compound & space group & theory & volume [Å³ per atom] & experiment \\
\hline
Mg3ZrSe4 & R-3m & r²SCAN+rVV10 & 20.1 & - \\
BaMnN2 & Cmce & DFT (r2SCAN) & 16.1 & - \\
RbCuCl3 & Pbcn & r²SCAN+rVV10 & 24.7 & volume 25.63 Å³/atom (diffraction) \\
Cs3YO3 & C2/m & DFT (r2SCAN) & 27.0 & - \\
Mn4Co2Ga2C & I4/mmm & DFT (r2SCAN) & 12.0 & - \\
SrAgGe & P-6m2 & DFT (r2SCAN) & 24.9 & - \\
Ni2TiSn & P63/mmc & DFT (r2SCAN) & 14.5 & Ni2TiSn (Fm-3m): volume 14.11 Å³/atom (diffraction) \\
K2PbO3 & Cmc21 & HSE06+D3 & 17.7 & K2PbO3 (P63/mcm): volume 15.87 Å³/atom (diffraction) \\